Computed values

When orthorhombic WV$_{2}$IrO$_{8}$(010) (Imm2) (d$_{slab}$ = 9.9 Å) is calculated with PBEsol, the magnetic moment per atom is 0.19 μB per atom. When tetragonal NdZnAsO(101) (P4/nmm) (d$_{slab}$ = 3.6 Å) is calculated with PBEsol+SOC, the magnetic moment per atom is 0.74 μB per atom. When rhombohedral FeCu$_{2}$Al$_{4}$(11-20) (R-3m) (d$_{slab}$ = 10.2 Å) is calculated with PBEsol, the magnetic moment per atom is 0.05 μB per atom. When monoclinic FeRhS$_{4}$(010) (P2$_{1}$/c) (d$_{slab}$ = 11.0 Å) is calculated with PBEsol, the magnetic moment per atom is 0.05 μB per atom. We ran r²SCAN on a tetragonal Pd₂CeSi₂(100) slab (I4/mmm, no. 139) (6.2 Å film) and found that its magnetic moment per atom is 0.21 μB per atom. We ran r²SCAN+D3(BJ)-ATM on rhombohedral CuAgIrBr$_{6}$ (R3) and found that its magnetic moment per atom is 0.11 μB per atom. We ran PBEsol on a thin (001)-oriented layer of NiPt (thickness ~8 Å, Fe replacing the outermost Ni atoms) and found that its magnetic moment per atom is 1.15 μB per atom. When hexagonal CeBr$_{3}$ (cerium bromide) (P6$_{3}$/m) is calculated with OFR2, the magnetic moment per atom is 0.25 μB per atom. We ran r²SCAN on the (001) surface of Co8Cu (I4/mmm) (3.5 Å film) and found that its magnetic moment per atom is 1.71 μB per atom. We ran PBEsol on tetragonal RuCo$_{4}$Cu$_{4}$ (I4/mmm) and found that its magnetic moment per atom is 0.86 μB per atom. We ran PBEsol on cubic TiNbVSn (F-43m) and found that its magnetic moment per atom is 0.04 μB per atom. As measured, TiCo2Si (Fm-3m) has a saturation moment per atom of 0.49 μB (L2_1 Heusler, 5 K, SQUID magnetometry). When TiCo2Si (Fm-3m) is calculated with r²SCAN, the magnetic moment per atom is 0.50 μB per atom. We ran WC on monoclinic V$_{4}$Pd$_{4}$AgAu$_{3}$ (C2) and found that its magnetic moment per atom is 0.00 μB per atom. We ran PBEsol on the (110) surface of Sc5CoAg4 (P4/mmm) (6.9 Å film) (remark: doubtful) and found that its magnetic moment per atom is 0.00 μB per atom. When monoclinic InFeTa$_{2}$O$_{8}$ (Cm) is calculated with OFR2, the magnetic moment per atom is 0.42 μB per atom. We ran AM05 on monoclinic Fe$_{3}$Co$_{2}$Ga (C2/m) and found that its magnetic moment per atom is 1.76 μB per atom. When tetragonal Fe$_{2}$Ni$_{3}$Cu (P4/mmm) is calculated with r²SCAN, the magnetic moment per atom is 1.22 μB per atom. We ran HSE06 on trigonal Sc$_{3}$Ir$_{2}$Co(10-10) (P-3m1) (d$_{slab}$ = 3.9 Å) and found that its magnetic moment per atom is 0.24 μB per atom. We ran r²SCAN on orthorhombic CeAgSi$_{2}$ (Cmcm) and found that its magnetic moment per atom is 0.21 μB per atom. We ran HISS on orthorhombic Ca$_{3}$FeN$_{3}$(001) (Cmcm) (d$_{slab}$ = 9.9 Å) and found that its magnetic moment per atom is 0.43 μB per atom. When 1T-Li$_{2}$NiO$_{2}$(0001) (d$_{slab}$ = 4.9 Å) is calculated with PBEsol, the magnetic moment per atom is 0.40 μB per atom. We ran PBEsol on rhombohedral Ta$_{5}$Nb$_{2}$Co$_{6}$(10-11) (R-3m) (d$_{slab}$ = 4.2 Å) and found that its magnetic moment per atom is 0.15 μB per atom. Measurements on Fe3C (Pnma) find a saturation moment per atom of 1.2 μB (cementite, 291 K, average per Fe atom at 18 C). We ran PBEsol on orthorhombic Fe$_{3}$C (iron carbide) (Pnma) and found that its magnetic moment per atom is 1.24 μB per atom. When rhombohedral CsGdSe$_{2}$ (R-3m) is calculated with PBEsol, the magnetic moment per atom is 1.75 μB per atom. When the (101) surface of Cr2CoB2 (P4/mbm) (6.5 Å film) is calculated with r²SCAN+rVV10, the magnetic moment per atom is 1.01 μB per atom. We ran HSE06 on the (0001) facet of rhombohedral CaIrO$_{3}$ (calcium iridate) (R-3) (d$_{slab}$ = 19.4 Å) and found that its magnetic moment per atom is 0.20 μB per atom. When ε-HFeO2 (Pmn21) is calculated with LDA, the magnetic moment per atom is 0.65 μB per atom. When tetragonal Pt$_{4}$NiPd$_{5}$Cu$_{2}$ (I4/mmm) is calculated with PBEsol, the magnetic moment per atom is 0.17 μB per atom. When the (11-20) surface of Mn2ZnO6 (P-31m) (9.6 Å film) is calculated with HSE06, the magnetic moment per atom is 0.44 μB per atom. When the (100) surface of Pu2Pd2In (P4/mbm) (3.7 Å film) is calculated with PBEsol+SOC (remark: not the ground state), the magnetic moment per atom is 2.11 μB per atom. When the (010) surface of orthorhombic MnNiGe (Pnma) (3.6 Å film) is calculated with PBEsol, the magnetic moment per atom is 1.28 μB per atom. We ran HSE06 on hexagonal VPt$_{3}$(0001) (P6$_{3}$/mmc) (d$_{slab}$ = 6.7 Å) and found that its magnetic moment per atom is 0.42 μB per atom.